Benchmark for SrSiN2 (P21/c)

Volume: calculated: PET-OMat-S+D3(BJ) (machine-learned potential) 13.58 Å³/atom; the RPA on the volume (on r²SCAN's orbitals) 13.68 Å³/atom; HSE 13.75 Å³/atom; r²SCAN 13.77 Å³/atom; GGA-PBEsol 13.63 Å³/atom; r²SCAN+rVV10 13.63 Å³/atom; GGA-PBE 14.13 Å³/atom; AFQMC on the volume (with the RPA's size correction) 13.7 Å³/atom | measured: 13.81 Å³/atom (diffraction); 13.71 Å³/atom (150 K, diffraction)
Band gap: calculated: HSE06@PBE 4.29 eV; GGA-PBE 3.05 eV; r²SCAN+rVV10 3.33 eV; HSE 4.08 eV; SCAN 3.51 eV; GW (G0W0 from r²SCAN) 4.60 eV; evGW0 4.81 eV; HSE06, with r²SCAN's spin-orbit correction 4.07 eV; an optimally tuned hybrid with spin-orbit coupling 4.72 eV; G0W0 from r²SCAN 4.58 eV; GGA-PBEsol 2.95 eV; r²SCAN 3.40 eV; DD-r²SCANH with spin-orbit coupling 4.94 eV; PBE0 4.80 eV | measured: 4.2 eV (powder, diffuse reflectance)